Within HISS+SOC, the (100) surface of LaPdSb2 (P4/nmm) (4.5 Å film) is found to have a calculated energy gap of 0.0 eV. Within mTASK, the ScNi₂P₂ (100) surface (#139) (7.4 Å film) is found to have a calculated energy gap of 0.0 eV. Within HSE06, CaYIr₂Ga (#44) is found to have a calculated energy gap of 0.0 eV. The (10-10) surface of EuHgPb (P63mc) (12.9 Å film) was studied in HSE06, where its calculated energy gap equals 0.0 eV. A thin film exposing the (100) face of PdCu₈ (about 12 Å thick ({110} on the underlying cubic axes), with Ag for the outermost Cu) was studied in r2SCAN, where its calculated energy gap equals 0.0 eV. Within r²SCAN0, BaSr3Cu2Si4O14 (Cm) is found to have a calculated energy gap of 5.3 eV. ordered Sc₂Si₁.₅Ge₀.₅O₇ (#1) was studied in HSE06, where its calculated energy gap equals 6.6 eV. Within BLYP, a thin film exposing the (0001) face of CoNi₂ (about 12 Å thick ({111} on the underlying cubic axes)) is found to have a calculated energy gap of 0.0 eV. Within r2SCAN, the InAuZrTe₃ (010) surface (#11) (8.1 Å film) is found to have a calculated energy gap of 0.8 eV. The (100) surface of UPS (P4/nmm) (5.6 Å film) was studied in PBEsol, where its calculated energy gap equals 0.0 eV. When bulk UPS (P4/nmm) is measured, the band gap is 0 eV (a metal, no gap). Within PBEsol, ordered Hf₀.₅Ti₀.₅PdCuAl (#115) is found to have a calculated energy gap of 0.0 eV. the FeCu₂Al₄ (101) surface (#139) (11.5 Å film) was studied in LDA, where its calculated energy gap equals 0.0 eV. Within rVV10, Sb2Se3 (P21/c) is found to have a calculated energy gap of 0.6 eV. When Sb2Se3 (phase not stated) is measured, the band gap is 1.2 eV (direct, approximate). Within rev-vdW-DF2, 1T'-tungsten(IV) telluride (#11) is found to have a calculated energy gap of 0.0 eV. As measured, WTe2 (1T', 6-layer polytype) has a band gap of 0.06 eV (quantum spin Hall monolayer on bilayer graphene/6H-SiC, scanning tunneling spectroscopy). Within PBEsol, a (001) film of Rh4Pd (about 14 Å thick ({110} on the underlying cubic axes)) is found to have a calculated energy gap of 0.0 eV. Within HSE06, the MgPd₆Ag₅ (010) surface (#65) (18.0 Å film) is found to have a calculated energy gap of 0.0 eV. Within r2SCAN, the CaLa₄N₄ (001) surface (#87) (7.9 Å film) is found to have a calculated energy gap of 0.0 eV. Within HSE06+D3(BJ), a 2D sheet of HfVSnS₆ (#8) (1 layer) is found to have a calculated energy gap of 1.1 eV. Within HSE06, the Mg₂NF (001) surface (#141) (10.0 Å film) is found to have a calculated energy gap of 3.0 eV. Within r2SCAN, the WRuO₄ (100) surface (#65) (6.8 Å film) is found to have a calculated energy gap of 0.0 eV. CaLa2Ag5Au (Amm2) was studied in HSE06, where its calculated energy gap equals 0.0 eV. A 2D sheet of V₂MoSe₆ (#12) (2 layers) was studied in rVV10, where its calculated energy gap equals 0.0 eV. the Li₃Ba₂NbN₄ (001) surface (#15) (4.8 Å film) was studied in HISS+SOC, where its calculated energy gap equals 2.2 eV. the lead monoselenide (101̄0) surface (#194) (14.6 Å film) was studied in optB86b-vdW, where its calculated energy gap equals 0.2 eV. Experimentally, bulk PbSe (Fm-3m) has a band gap of 0.27 eV (approximate).